Calculated properties

formula, symmetry, measured, method, remark, result
B2PN, No. 115, -, MACE-MPA-0 (machine-learned potential), doubtful: it relaxed to a cell whose proportions differ from the given one's by over 8%, VRH shear modulus G 89.49 GPa; E_Hill 227.7 GPa; elastic stiffness constant C11 242.0 GPa; elastic stiffness constant C12 58.39 GPa; elastic stiffness constant C13 177.4 GPa; elastic stiffness constant C33 376.5 GPa
GeHf2N4, P21/m, -, MACE-MPA-0 (machine-learned potential), -, "VRH shear modulus G 43.12 GPa; E_Hill 112.4 GPa; Poisson's ratio (Voigt–Reuss–Hill average) 0.303; speed of sound (longitudinal, polycrystalline) 4.422 km/s; isotropic aggregate V_S 2.349 km/s; Debye temperature Θ_D from the average sound velocity 318.7 K"
α-quartz SiO2, No. 154, "shear modulus 44.3 GPa (295 K, Voigt-Reuss-Hill average of measured elastic constants), Young's modulus 76 GPa (quartz, single crystal, whisker, tensile along whisker axis)", BKS (force field), -, VRH shear modulus G 41.34 GPa; E_Hill 92.68 GPa; total energy with respect to the P41212 structure -56.81 meV atom⁻¹
Ru2CoPtAl4, Cmmm, -, MACE-MPA-0 (machine-learned potential), -, "VRH shear modulus G 107.1 GPa; E_Hill 272.6 GPa; Poisson's ratio (Voigt–Reuss–Hill average) 0.273; speed of sound (longitudinal, polycrystalline) 6.250 km/s; isotropic aggregate V_S 3.495 km/s; Debye temperature Θ_D from the average sound velocity 488.2 K"
Ca2PCl, P3m1, -, DFT-PBEsol, -, VRH shear modulus G 9.67 GPa; E_Hill 26.79 GPa; elastic stiffness constant C11 67.52 GPa; elastic stiffness constant C12 22.50 GPa; elastic stiffness constant C13 24.56 GPa
CdHgSeTe, P3m1, -, MACE-MPA-0+D3(BJ) (machine-learned potential), -, VRH shear modulus G 11.79 GPa; E_Hill 32.25 GPa; elastic stiffness constant C11 59.57 GPa; elastic stiffness constant C12 38.16 GPa; elastic stiffness constant C13 26.60 GPa; elastic stiffness constant C33 64.11 GPa
CoAg2, No. 164, -, EAM (force field), not the ground state, VRH shear modulus G 46.86 GPa; E_Hill 125.7 GPa; elastic stiffness constant C11 210.3 GPa; elastic stiffness constant C12 100.6 GPa; elastic stiffness constant C13 87.22 GPa; elastic stiffness constant C33 221.5 GPa
Li2CaSrH6, No. 123, -, PET-OMat-S (machine-learned potential), -, VRH shear modulus G 48.85 GPa; E_Hill 106.8 GPa; elastic stiffness constant C11 110.3 GPa; elastic stiffness constant C12 12.31 GPa; elastic stiffness constant C13 9.44 GPa; elastic stiffness constant C33 110.9 GPa
TiAgAl2, No. 225, -, PET-OMat-S (machine-learned potential), -, "VRH shear modulus G 29.80 GPa; E_Hill 81.17 GPa; Poisson's ratio (Voigt–Reuss–Hill average) 0.362; speed of sound (longitudinal, polycrystalline) 5.090 km/s; isotropic aggregate V_S 2.368 km/s; Debye temperature Θ_D from the average sound velocity 312.6 K"
ZrSiO, No. 129, -, MACE-MPA-0 (machine-learned potential), -, VRH shear modulus G 111.3 GPa; E_Hill 284.1 GPa; elastic stiffness constant C11 333.5 GPa; elastic stiffness constant C12 178.4 GPa; elastic stiffness constant C13 113.8 GPa; elastic stiffness constant C33 429.3 GPa
rock-salt PbSe, Fm-3m, "shear modulus 25.3 GPa (rock salt, ultrasonic sound velocity), Young's modulus 64.8 GPa, C11 123.7 GPa (300 K), C12 19.3 GPa (rock salt, 298 K), C44 15.9 GPa (300 K)", WC, -, VRH shear modulus G 30.36 GPa; E_Hill 76.86 GPa; elastic stiffness constant C11 140.3 GPa; elastic stiffness constant C12 11.97 GPa; elastic stiffness constant C44 17.43 GPa
Au2In2SeS3, No. 5, -, DFT-r2SCAN, -, "VRH shear modulus G 12.11 GPa; E_Hill 30.90 GPa; Poisson's ratio (Voigt–Reuss–Hill average) 0.275; speed of sound (longitudinal, polycrystalline) 2.453 km/s; isotropic aggregate V_S 1.366 km/s"
FeGeSSe, No. 26, -, MACE-MPA-0 (machine-learned potential), not the ground state, "VRH shear modulus G 20.73 GPa; E_Hill 52.79 GPa; highest Γ-point phonon frequency of the simulation cell 279.5 cm⁻¹; Poisson's ratio (Voigt–Reuss–Hill average) 0.273; speed of sound (longitudinal, polycrystalline) 3.623 km/s; isotropic aggregate V_S 2.024 km/s"
HfZr2Fe, No. 123, -, PET-OMat-S (machine-learned potential), -, VRH shear modulus G 34.10 GPa; E_Hill 92.27 GPa; elastic stiffness constant C11 192.8 GPa; elastic stiffness constant C12 58.41 GPa; elastic stiffness constant C13 67.40 GPa; elastic stiffness constant C33 169.1 GPa
CoAg3Cu2, No. 99, -, EAM (force field), -, VRH shear modulus G 32.58 GPa; E_Hill 89.55 GPa; elastic stiffness constant C11 160.0 GPa; elastic stiffness constant C12 80.45 GPa; elastic stiffness constant C13 113.8 GPa; elastic stiffness constant C33 131.8 GPa
TiWCN, No. 160, -, PET-OMAD-S (machine-learned potential), -, VRH shear modulus G 167.6 GPa; E_Hill 421.9 GPa; elastic stiffness constant C11 494.9 GPa; elastic stiffness constant C12 171.1 GPa; elastic stiffness constant C13 203.2 GPa; elastic stiffness constant C33 481.2 GPa